Simulation summary

In experiments on AuLi3S2 (Ibam), the volume is 17.04 Å³/atom (153 K, diffraction). GGA-PBEsol predicts that AuLi3S2 (space group R32, No. 155) (remark: doubtful) has an atomic volume of 21.7 Å³ per atom.

GW (G0W0@HSE06) predicts that PbZrSi2O7 (space group C2) (on the lattice of CaZrSi2O7) has a theoretical band gap of 6.00 eV.

GGA-PBEsol predicts that ordered Hg0.25Zn0.75S (space group P-43m, No. 215) (P-42m order) has a relative energy vs. P-43m ordering of -0.001 meV/atom.

HSE gives In2Ga3P4Sb (space group Cm) (+2.4% uniaxial strain along [010]) a theoretical band gap of 1.49 eV.

evGW0@PBEsol gives scheelite SrWO4 (space group I41/a) (+4.5% shear strain between [001] and [100]) a theoretical minimum direct band gap of 7.080 eV.

TASK predicts that ferroelectric LiO3Ta (+2% uniaxial strain along [1-100], other dimensions held) (remark: doubtful) has a hole effective mass (harmonic mean over directions) of 2.415 mₑ.

r²SCAN predicts that GeMnZr (space group P-62m, No. 189) (spins parallel) has an atomic volume of 17.1 Å³ per atom.

vdW-DF2 predicts that IrSn (space group P21/c, No. 14) (remark: doubtful: the average over energy may be far from the value at the Fermi level itself, and can even change the other way) has a mean density of states in a window of roughly ±0.4 eV centred on E_F of 0.281 states/eV per atom.